DFT results

Compound & Space group & Case & Method & Remark & Result & experiment \\
\hline
HoAuPb & F4̄3m, #216 & - & PBEsol+SOC & - & net magnetic moment 1.2 μB/atom & - \\
MnPd₂Sn & Fm3̄m, #225 & - & r2SCAN meta-GGA & - & lattice constant a 6.390 Å; density 9.837 g/cm³; mean distance to the nearest neighbour 2.767 Å; shortest distance between two atoms 2.767 Å & a = 6.383 Å (diffraction) \\
B19 WIr & Pmma & (110) surface, 10.5 Å film & DFT (PBEsol) & - & density of states within about 0.2 eV of the Fermi level 0.822 states/eV per atom & - \\
CeHg & Pm-3m & - & r2SCAN meta-GGA & - & volume 28 Å³/atom & volume = 27.61 Å³/atom (diffraction) \\
(110)-oriented Sc₄PS₄ surface & I4/m, #87 & d_slab = 5.8 Å & HSE06 hybrid DFT & - & calculated band gap 0.0 eV & - \\
SrCuSF & P4/nmm & (100) surface, 13.6 Å film & DFT (PBEsol) & - & electron affinity 2.1 eV & - \\
(112̄0)-oriented CoNi₃Cu₂ surface & P3m1, #156 & d_slab = 6.2 Å & DFT (PBEsol) & - & work function 4.6 eV & - \\
(110)-oriented ScAu₂Zn surface & Fm3̄m, #225 & d_slab = 6.9 Å & HISS & doubtful: it includes the strain energy of another functional's geometry & surface energy 1.1 J/m2 & - \\
Ti₂CrCoPt₂Al₂ & P4̄m2, #115 & Mn dopant on a Pt site (site 1 of 2), 1-in-8 replacement & DFT (PBEsol) & doubtful & density of states within about 0.4 eV of the Fermi level 0.572 states/eV per atom; spin polarisation near the Fermi level 36.52 %; net spin moment of the cell 0.963 μB; largest spin moment on one atom 1.116 μB & - \\
(100)-oriented Fe₂CoPt surface & I4̄m2, #119 & d_slab = 5.4 Å & BEEF-vdW & - & net magnetic moment 2.0 μB/atom & - \\
(010)-oriented TaWMo₂ surface & Immm, #71 & d_slab = 6.7 Å & DFT (PBEsol) & - & surface energy 3.3 J/m2 & - \\
GaB2P3 & Cm & neutral O interstitial, 24-atom cell, from the pure elements & HSE06 hybrid DFT & doubtful: it includes the strain energy of another functional's geometry & formation energy -1.7 eV & - \\
(100)-oriented Y₃Pd₂ surface & P4/mbm, #127 & d_slab = 7.7 Å & HISS & doubtful: it includes the strain energy of another functional's geometry & surface energy 1.2 J/m2 & - \\
ScTa₄Fe₅ & P4/mmm, #123 & - & HSE06 hybrid DFT & doubtful: it includes the strain energy of another functional's geometry & formation energy 0.2 eV/atom & - \\
AuCu4Sn & F-43m & neutral Au vacancy, 24-atom cell, from the pure elements & PET-OMat-S (machine-learned potential) & - & formation energy 0.9 eV & - \\
Zr₈N₈Te₃Se & Imm2, #44 & - & PET-OMAD-S (machine-learned potential) & - & volume 16 Å³/atom & - \\
(001)-oriented NaAsS₂ surface & C2/c, #15 & d_slab = 5.5 Å & rSCAN & doubtful: it includes the strain energy of another functional's geometry & surface energy 0.1 J/m2 & - \\
LaPdSn & P6̄2m, #189 & - & HISS & - & calculated band gap 0.0 eV & - \\
CaMo₆S₈ & R3̄, #148 & Se dopant on a S site (next to 1 Ca and 3 Mo), 1-in-16 replacement & PET-OMAD-S (machine-learned potential) & - & substitution energy 0.6 eV & - \\
(010)-oriented In₂F₃ surface & C2/m, #12 & d_slab = 4.3 Å & HSE06 hybrid DFT & - & ionization energy 6.1 eV & - \\
Cs₂CuMnI₂Cl₄ & Fmmm, #69 & - & M06-SX & - & calculated band gap 1.9 eV & - \\
Tl₄InI₅ & Immm, #71 & - & r2SCAN meta-GGA & - & volume 44 Å³/atom & - \\
InGaAs₂ & P4̄m2, #115 & neutral antisite Ga on the In sublattice, cell size N_atoms = 32 & HSE06 hybrid DFT & - & calculated widest gap near the Fermi level 0.647 eV; calculated gap between filled and empty levels 0.647 eV & undoped Ga0.5In0.5As (alloy, F-43m): band gap = 0.75 eV \\
Pd₅HgP & P4/mmm, #123 & neutral Pd vacancy defect (12-fold site), 28 atoms per supercell, pure elements as reference & r2SCAN meta-GGA & - & formation energy 0.9 eV & - \\